| crystal | space group | case | functional | remark | result | experiment |
|---|---|---|---|---|---|---|
| ZrTiO4 | Pmma | -4.5% biaxial strain in the (001) plane | GGA-PBE | - | E_strained − E_unstrained 42.07 meV atom⁻¹; half-trace of the in-plane stress tensor (compression negative) -11.33 GPa | - |
| Al5CuNiPt2 | No. 156 | +0.75% uniaxial deformation along [0001] | GGA-PBEsol | doubtful | E_strained − E_unstrained 0.106 meV atom⁻¹ | - |
| Mg3Sr2As2O2 | No. 139 | - | GGA-PBEsol | without LO-TO splitting | highest optical phonon frequency at Γ 465 1/cm | - |
| ordered CdSe0.5Te0.5 | No. 115 | - | GGA-PBEsol | - | cell volume per atom 30.9 A^3/atom | - |
| ordered WGe0.5Si1.5 | No. 65 | -3% uniaxial deformation along [100], cell otherwise fixed | GGA-PBE | - | calculated bandgap energy 0.00 eV | - |
| Ti2ZrPb3O9 | No. 25 | (100) biaxial strain, ε = +2% | GGA-PBEsol | - | E_strained − E_unstrained 4.930 meV atom⁻¹; half-trace of the in-plane stress tensor (compression negative) 3.092 GPa | - |
| SnCo8K4 | No. 12 | - | GGA-PBE | - | maximum spin magnetic moment on a single atom 1.820 Bohr magnetons | - |
| ordered Al0.75Ga0.25Sb0.5As0.5 | No. 35 | - | GGA-PBEsol | - | cell volume per atom 25.9 A^3/atom | - |
| MnB2 | No. 191 | - | DFT-LDA | - | average DOS within approximately ±0.4 eV of the Fermi level 0.337 states/eV per atom; maximum spin magnetic moment on a single atom 1.970 Bohr magnetons | ordered moment 2.6 μB (powder, for Mn, neutron diffraction) |
| RuW | No. 65 | with the lattice vectors of WMo | GGA-PBEsol | - | calculated bandgap energy 0.00 eV | unstrained RuW (phase not stated): band gap 0 eV (a metal, no gap) |
| cubic LaAlO3 | Pm-3m | +2% biaxial strain in the (111) plane | rSCAN | - | calculated bandgap energy 3.82 eV | unstrained LaAlO3 (rhombohedral perovskite, R-3c): band gap 5.5 eV (single crystal, 300 K, VUV optical absorption) |
| Ta2HfC3 | No. 164 | - | GGA-PBEsol | - | unit-cell parameter a 3.178 Å; lattice constant c 7.777 Å; density ρ 14.08 g/cm^3; nearest-neighbor distance averaged over all atoms 2.238 Å; shortest Hf nearest-neighbour distance 2.281 Å; d_max from Hf to its first coordination shell 2.281 Å | - |
| ordered Ga0.4Al0.6Sb | No. 8 | - | PBEsol+D3 | - | electron effective mass 0.04 m_e | - |
| AlGa2PAs2 | No. 44 | +1.2% uniaxial deformation along [001] | DFT-LDA | - | cell volume per atom 21.6 A^3/atom | - |
| ordered Mg0.5Cd0.5SnO3 | No. 146 | - | r²SCAN | doubtful: it includes the strain energy of another functional's geometry | formation energy from the elements -1.99 eV per atom | - |
| ordered Mg0.25Cd0.5Zn0.25Se | No. 156 | - | GGA-PBEsol | - | lowest Γ-point phonon frequency excluding acoustic modes (imaginary reported as negative) 30.19 1/cm | - |